Computed values

Q: What does PBEsol give for ZnSnPSb [I212121]?
A: The lattice constant a is 5.901 Å, the lattice constant b is 5.939 Å, the lattice constant c is 11.99 Å, the density is 5.323 g/cm³ and the mean distance to the nearest neighbour is 2.488 Å.

Q: What does r²SCAN give for In₄GaAlSb₆ [Pm]?
A: The lattice constant a is 7.870 Å, the lattice constant b is 4.539 Å, the lattice constant c is 11.12 Å, the density is 5.375 g/cm³, the mean distance to the nearest neighbour is 2.741 Å and the β of the conventional cell is 90.10 °.

Q: What does PBE give for MgFeNi₂B₂ [C222]?
A: The lattice constant a is 4.904 Å, the lattice constant b is 8.522 Å and the lattice constant c is 8.745 Å.

Q: What does PBEsol give for zinc-blende GaBi?
A: The lattice constant a is 6.332 Å, the density is 7.292 g/cm³ and the mean distance to the nearest neighbour is 2.742 Å.

Task: estimate the PBE result for HfTi3Si4 [Pm] (+2.4% biaxial strain in the (001) plane).
Answer: lattice constant a 5.200 Å, lattice constant b 3.768 Å, lattice constant c 6.513 Å, density 5.652 g/cm³, mean distance to the nearest neighbour 2.547 Å and shortest distance from Si to its first shell of neighbours 2.453 Å

Task: estimate the PBE result for ZrPtSi₂ [Pmn2₁] (-2.4% equibiaxial strain in (010)).
Answer: lattice constant a 3.993 Å, lattice constant b 5.985 Å, lattice constant c 5.221 Å, density 9.115 g/cm³, mean distance to the nearest neighbour 2.574 Å and shortest distance from Zr to its first shell of neighbours 2.739 Å

Q: What does rev-vdW-DF2 give for GaB₅N₃P₃ [P6̄m2] (external pressure of 0.5 GPa)?
A: The lattice constant a is 3.031 Å, the lattice constant c is 19.62 Å, the density is 2.752 g/cm³, the mean distance to the nearest neighbour is 1.751 Å, the shortest distance from Ga to its first shell of neighbours is 1.750 Å and the longest distance from Ga to its first shell of neighbours is 1.750 Å.

Task: estimate the PBE+D3(BJ) result for SbB₂As₃ [P6̄m2] (-1% equibiaxial strain in (0001)).
Answer: lattice constant a 3.407 Å and density 5.015 g/cm³

Task: estimate the PBEsol result for CaMn₂P₂ [P3̄m1] (spin polarisation off).
Answer: lattice constant a 3.709 Å, lattice constant c 6.638 Å, density 4.450 g/cm³ and mean distance to the nearest neighbour 2.323 Å

Q: What does r²SCAN give for TaW₃GeSi₇ [Cm] (uniaxial strain ε = +1.5% along [010])?
A: The lattice constant a is 8.545 Å, the lattice constant b is 3.282 Å, the lattice constant c is 12.51 Å, the density is 9.924 g/cm³, the mean distance to the nearest neighbour is 2.616 Å and the shortest distance from Si to its first shell of neighbours is 2.595 Å.

Task: estimate the PBE result for L10 AuCu [P4/mmm] (-2% equibiaxial strain in (001)) (remark: doubtful: the k-mesh, or the interpolation on it, may be too coarse).
Answer: lattice constant a 2.842 Å, lattice constant c 3.685 Å, longest distance from Cu to its first shell of neighbours 2.842 Å and strain normal to the (001) plane 3.346 %
Experiment gives unstrained AuCu (P4/mmm) a = 2.8, c = 3.67 Å (diffraction).

Task: estimate the PBEsol result for Sn₂GeSiO₈ [C2].
Answer: lattice constant a 7.028 Å, lattice constant b 7.019 Å, lattice constant c 7.671 Å, density 4.091 g/cm³, mean distance to the nearest neighbour 1.741 Å and β of the conventional cell 90.37 °